Simulation summary

DFT (PBEsol) run on Zn₂CdMgO₄(010) surface (#8), 6.6-Å-thick slab finished: ionisation energy = 5.89 eV
DFT (PBEsol) run on In3Ga2AlN6 (P3m1), neutral Ga-on-In antisite (site 1 of 3), 36-atom cell finished: average outward displacement of the defect's nearest neighbors = -0.160 Å, largest displacement magnitude among host-lattice atoms = 0.167 Å
r²SCAN+D3(BJ) run on ZrHfSe₂Te₂ (#10), 2D slab, 1 ML finished: work function = 5.00 eV
HSE06 hybrid DFT run on orthorhombic zinc silicon nitride (#33) finished: theoretical energy band gap = 4.94 eV
r2SCAN meta-GGA run on PdSe2 (Pa-3) finished: density of states N(E) averaged over approximately E_F ± 0.4 eV = 0.557 states/eV per atom
DFT (PBEsol) run on In2B3N5 (Imm2) finished: transverse elastic wave velocity in the polycrystal = 4.390 km/s, Θ_D (elastic) = 703.4 K
DFT (PBE) run on SnSiO₄ (#113), neutral V_Sn center, 24-site supercell finished: theoretical widest band gap in the vicinity of the Fermi level = 1.663 eV, theoretical HOMO-LUMO gap = 0.000 eV
DFT (PBEsol) run on VNbO₅(010) surface (#8), 5.6-Å-thick slab finished: theoretical energy band gap = 1.77 eV
DFT (PBEsol) run on SnPbS₂ (#38) finished: volume per atom = 24.0 Å^3/atom
DFT-LDA run on NbTaAs₂(010) surface (#44), 6.9-Å-thick slab (remark: doubtful: it includes the strain energy of another functional's geometry) finished: surface energy per unit area = 2.59 J/m^2
MACE-MPA-0 (machine-learned potential) run on GaFeLuO₄ (#8) finished: volume per atom = 12.7 Å^3/atom
DFT (PBEsol) run on Co₂FeSi(110) surface (#225), 7.8-Å-thick slab finished: surface energy per unit area = 2.20 J/m^2
r2SCAN meta-GGA run on Ca₃GeO (#74), neutral Hᵢ center, 30-site supercell finished: theoretical HOMO-LUMO gap = 0.000 eV
DFT (PBE) run on germanium arsenide (GeAs) (#107), (100) facet, 9.3-Å-thick slab (remark: doubtful) finished: density of states N(E) averaged over approximately E_F ± 0.2 eV = 0.432 states/eV per atom
DFT (PBEsol) run on NbTiZrN₃ (#156) finished: volume per atom = 10.5 Å^3/atom
r2SCAN meta-GGA run on MnLa₂Sb₄ (#115), neutral V_Sb center (site 2 of 3), 28-site supercell, all Δμ = 0 relative to the elemental phases finished: formation energy E_f = 1.32 eV
DFT-LDA run on NiCoMn₂(110) surface (#123), 4.0-Å-thick slab finished: density of states N(E) averaged over approximately E_F ± 0.2 eV = 1.176 states/eV per atom, degree of spin polarisation around E_F = 5.35 %, largest local magnetic moment (spin contribution) = 3.649 μB
DFT (PBE) run on Ir₂TaZrSi₂ (#31) finished: density of states N(E) averaged over approximately E_F ± 0.4 eV = 0.467 states/eV per atom
DFT (PBE) run on TaNbC2 (P-6m2), (11-20) surface, 6.1 Å film (remark: doubtful: it includes the strain energy of another functional's geometry) finished: surface energy per unit area = 2.65 J/m^2
PET-MAD-S 1.6 (machine-learned potential) run on CaMg2As2 (C2/m) finished: volume per atom = 23.3 Å^3/atom [measured: CaMg2As2 (P-3m1): volume 23.26 Å³/atom (diffraction)]
DFT (PBE) run on MoTa₂(001) surface (#69), 20.4-Å-thick slab finished: density of states N(E) averaged over approximately E_F ± 0.2 eV = 0.965 states/eV per atom
DFT (PBEsol) run on Al₄Ni₃(001) surface (#12), 9.1-Å-thick slab finished: surface energy per unit area = 1.62 J/m^2
r2SCAN meta-GGA run on TiHfB₄ (#191), neutral V_Ti center, 24-site supercell, all Δμ = 0 relative to the elemental phases finished: formation energy E_f = 5.62 eV
DFT-LDA run on MgZnO2 (P3m1), (11-20) surface, 6.6 Å film finished: electron affinity χ = 4.01 eV